First-principles data

CaGa2Ru(100) slab in Pnma, 11.0 Å film; HISS; calculated bandgap energy 0.00 eV
YScSb2, (001) film, about 8 Å thick ({110} on the underlying cubic axes), with Bi for the outermost Sb; rMS-RPBEl; calculated bandgap energy 0.00 eV
Cr2HfSi4Ti3 in Amm2; HSE06; calculated bandgap energy 0.00 eV
CrMo2W(110) slab in P4mm, 8.7 Å film; r2SCAN+rVV10; calculated bandgap energy 0.00 eV
BaGePd2(11-20) slab in R-3m, 8.7 Å film; HSE06; calculated bandgap energy 0.00 eV
AlBiPt2Zr2(110) slab in I-42d, 4.5 Å film; r2SCAN; calculated bandgap energy 0.00 eV
Cu3Au-type InNi3(311) slab, 4.4 Å film; HISS; calculated bandgap energy 0.00 eV [measured: bulk InNi3 (P63/mmc): band gap 0 eV (a metal, no gap)]
zirconium diselenide (ZrSe2) in P-6m2, nanosheet, 2 layers; HSE06+D3; calculated bandgap energy 0.60 eV [measured: ZrSe2 (P-3m1): band gap 1.1 eV (film, doped, 1 layer, 300 K, ARPES)]
AlGaHgSe2Te2 in C2; HSE06; calculated bandgap energy 1.82 eV
gallium tantalate (GaTaO4) in C2/m; HSE12s; calculated bandgap energy 5.63 eV [measured: GaTaO4 (P2/c): band gap 4.61 eV (powder, diffuse reflectance)]
Li2Pb2S3 in C2/m; r2SCAN; calculated bandgap energy 1.07 eV
AuCoSn4(101) slab in P4/mmm, 14.8 Å film; HSE06; calculated bandgap energy 0.00 eV
GeSe6SiSn in C2; r2SCAN; calculated bandgap energy 1.54 eV
3R-CuO2Sc; r2SCAN+D3(BJ)-ATM; calculated bandgap energy 2.46 eV [measured: optical gap 3.88 eV (3-layer polytype, powder, UV-vis absorption spectra)]
GaInSe3 in Cmc21, nanosheet, 2 layers; r2SCAN+D3(BJ); calculated bandgap energy 1.67 eV
CuO2Rb(100) slab in Cmcm, 12.1 Å film; HSE06; calculated bandgap energy 2.48 eV
LaSiZr in P4/nmm; sX-LDA; calculated bandgap energy 0.00 eV
O2Sn2Ti5V in Amm2; PBEsol+DMFT; calculated bandgap energy 0.00 eV
La2CoMnO6 in R-3, (11-20) surface, 10.9 Å film; HSE06; calculated bandgap energy 1.61 eV
Ga3As2Sb in P31m, (10-10) surface, 18.5 Å film; HSE06; calculated bandgap energy 1.13 eV
Al4Mo(101) slab in I4/m, 12.4 Å film; HISS; calculated bandgap energy 0.00 eV
I7Ta3Te in P63mc, nanosheet, 2 layers; HISS+SOC; calculated bandgap energy 0.80 eV
HfNb2WSi2 in Fmm2; AM05; calculated bandgap energy 0.00 eV
AlN4Y3 in Pm-3m; TPSS (remark: doubtful: the gap is so narrow that the bands may be crossed or inverted); calculated bandgap energy 0.10 eV
CGe6Si(11-20) slab in R3m, 3.8 Å film; HSE06; calculated bandgap energy 1.01 eV
AuGeZr4(101) slab in P4/mcc, 6.3 Å film; PBEsol; calculated bandgap energy 0.00 eV
Pb4SSeTe2 in C2/m, (010) surface, 4.4 Å film; LDA; calculated bandgap energy 1.36 eV
CI6Si2Y6 in C2/m; LDA (remark: doubtful: the gap is so narrow that the bands may be crossed or inverted); calculated bandgap energy 0.02 eV
HOSeY(100) slab in P21/m, 15.4 Å film; HISS; calculated bandgap energy 3.54 eV
AsSc2Se(11-20) slab in R-3m, 9.5 Å film; HSE06; calculated bandgap energy 0.00 eV
BaBr2H4O2(001) slab in C2/c, 7.6 Å film; HSE06; calculated bandgap energy 5.59 eV
LaPd2SbP in P4/nmm, (100) surface, 4.5 Å film; r2SCAN; calculated bandgap energy 0.00 eV